| formula | symmetry | system | functional | remark | V/N [Å3/atom] | experiment |
|---|---|---|---|---|---|---|
| SrPbCl6 | R-3 | - | PET-MAD-S 1.6 (machine-learned potential) | - | 31.3 | - |
| brownmillerite Sr2Fe2O5 | Pbcm | -0.8% uniaxial deformation along [010] | rigid-ion Morse (force field) | doubtful: it relaxed to a cell whose proportions differ from the given one's by over 8% | 13.5 | unstrained Sr2Fe2O5 (Ima2): volume = 13.57 Å³/atom (diffraction) |
| TaGeW2Si2 | Amm2 | at a pressure of 10 GPa | HSEsol | - | 14.1 | - |
| C8H6N2S6 | P2_1/c | at a pressure of 2 GPa | HSE06+D3 | - | 12.3 | C8H6N2S6 (P21/c) at ambient pressure: volume = 13.60 Å³/atom (150 K, diffraction) |
| Ba6Bi3Se2 | I4/mmm | - | r²SCAN | - | 46.8 | - |
| TiTa3 | Fm-3m | - | GGA-PBEsol | - | 17.3 | - |
| HgPb3Se2Te2 | Cmmm | biaxially strained by -1.2% in the (010) plane | SevenNet-l3i5 (machine-learned potential) | - | 30.8 | - |
| CsRbCu2F6 | I422 | at 2 GPa | LDA | doubtful: it relaxed to a cell whose proportions differ from the given one's by over 8% | 12.9 | - |
| FeAg2ZnO4 | P2/m | parallel magnetic moments | BEEF-vdW | - | 12.5 | - |
| ordered Ba2Sr0.5Ca0.5NBi | Cmmm | - | SOGGA | - | 30.1 | - |
| Hf2Sn3Se10 | C2/m | biaxially strained by -1.5% in the (001) plane | r2SCAN+D3(BJ) | - | 25.6 | - |
| C10H8N2S2 | P2_1/c | at a pressure of 1.5 GPa | HSE06+D3 | - | 9.9 | C10H8N2S2 (P21/c) at ambient pressure: volume = 10.94 Å³/atom (153 K, diffraction) |
| PbCd3S3Se | R3m | - | PET-OMAD-S (machine-learned potential) | - | 27.7 | - |
| Ta2VMn3 | P6_3/mmc | - | MACE-MPA-0 (machine-learned potential) | - | 13.6 | - |
| tetragonal Mo2B | I4/mcm | - | MACE-MPA-0 (machine-learned potential) | - | 12.0 | volume = 12.15 Å³/atom (diffraction) |
| Zn2LaBiO6 | R-3 | - | PET-OMat-S (machine-learned potential) | - | 14.8 | - |
| Ba4Ta2O9 | P63/m | +2.4% uniaxial strain along [1-100] | r²SCAN | - | 17.8 | unstrained Ba4Ta2O9 (P63/m): volume = 17.83 Å³/atom (diffraction) |
| Ga3InAlN5 | R3m | - | PET-OMat-S (machine-learned potential) | - | 10.1 | - |
| NaUSe4 | R-3m | - | MS-PBEl | doubtful: this method may have relaxed the cell to another structure than the given one | 27.3 | - |
| Zr2OsSi2 | C2/m | - | GGA-PBEsol | - | 16.7 | - |
| fergusonite YNbO4 | C2/c | - | GGA-PBEsol | - | 12.1 | volume = 12.22 Å³/atom (diffraction) |
| BeAg2SnTe4 | Ama2 | - | r²SCAN | - | 30.6 | - |
| MnS6F2 | C2/m | no spin | r2SCAN+rVV10 | - | 16.8 | - |
| PtCu | P2_13 | - | WC | - | 13.6 | - |
| Lu2OS2 | P2_1/c | at a pressure of 5 GPa | PET-MAD-S 1.6 (machine-learned potential) | - | 17.3 | - |
| GeSe2 | P4_12_12 | - | LDA | - | 25.0 | - |
| MnPd2Co3 | C2/m | - | HISS | - | 14.2 | - |
| PtZn2Ge | P6_3/mmc | biaxially strained by -1.5% in the (0001) plane | PET-OMat-S (machine-learned potential) | - | 16.2 | - |
| Pt12CoNi2 | I4/m | - | GGA-PBEsol | - | 14.2 | - |
| P | Pmna | - | rev-vdW-DF2 | - | 18.7 | P (Cmce): volume = 19.03 Å³/atom (293 K, diffraction) |
| Ta4Nb3 | P6/mmm | - | GGA-PBEsol | - | 18.0 | - |
| ordered Mg0.25Zn0.75Se0.75Te0.25 | Amm2 | - | HSE | - | 25.4 | - |